Ag2InTaO5 in P4mm, No. 99, 10 GPa; r²SCAN; lattice parameter a: 3.933 angstrom; c-axis lattice parameter: 7.720 angstrom; density: 8.225 g/cm^3; average nearest-neighbor distance: 2.065 angstrom; distance from silver to the closest atom in its first coordination shell: 2.436 angstrom; maximum first-shell bond length around silver: 2.611 angstrom
SmRuSi in P4/nmm, No. 129, +0.8% equibiaxial strain in (001); GGA-PBEsol; lattice parameter a: 4.237 angstrom; c-axis lattice parameter: 6.628 angstrom; density: 7.801 g/cm^3; average nearest-neighbor distance: 2.620 angstrom; distance from ruthenium to the closest atom in its first coordination shell: 2.406 angstrom; maximum first-shell bond length around ruthenium: 2.406 angstrom [experiment: unstrained SmRuSi (P4/nmm): a = 4.183, c = 6.686 Å (diffraction)]
Ta3Hf4TiSi8 in Pmm2, No. 25; GGA-PBE; lattice parameter a: 3.673 angstrom; lattice parameter b: 7.555 angstrom; c-axis lattice parameter: 9.713 angstrom; density: 9.423 g/cm^3; average nearest-neighbor distance: 2.638 angstrom
GeSi3 in P3m1; GGA-PBEsol; lattice parameter a: 3.861 angstrom; c-axis lattice parameter: 6.381 angstrom; density: 3.162 g/cm^3; average nearest-neighbor distance: 2.366 angstrom
TiTaAl6 in Cmmm, No. 65, -3% equibiaxial strain in (001); GGA-PBEsol; lattice parameter a: 5.239 angstrom; lattice parameter b: 8.293 angstrom; c-axis lattice parameter: 5.448 angstrom; density: 5.482 g/cm^3; average nearest-neighbor distance: 2.620 angstrom; distance from titanium to the closest atom in its first coordination shell: 2.620 angstrom
α-GeS, uniaxial strain ε = -1% along [010]; rev-vdW-DF2; lattice parameter a: 10.56 angstrom; lattice parameter b: 3.650 angstrom; c-axis lattice parameter: 4.314 angstrom; density: 4.180 g/cm^3; average nearest-neighbor distance: 2.457 angstrom; distance from germanium to the closest atom in its first coordination shell: 2.457 angstrom [experiment: GeS (orthorhombic layered, Pnma): a = 10.494, b = 3.642, c = 4.305 Å (single crystal, 300 K, single-crystal XRD, on the paper's own axes); unstrained GeS (orthorhombic, Pnma): density = 4.24 g/cm³ (single crystal, calculated from X-ray cell)]
Cd2Cr2MnO8 in Cm; PBE+U; lattice parameter a: 12.35 angstrom; lattice parameter b: 6.511 angstrom; c-axis lattice parameter: 8.644 angstrom; lattice angle β of the conventional cell: 91.30 °
Nb6PtPd in P4/mmm, No. 123, -0.5% equibiaxial strain in (110); GGA-PBE; lattice parameter a: 4.494 angstrom; c-axis lattice parameter: 6.818 angstrom; density: 10.36 g/cm^3; average nearest-neighbor distance: 2.821 angstrom; distance from niobium to the closest atom in its first coordination shell: 2.820 angstrom; maximum first-shell bond length around niobium: 3.409 angstrom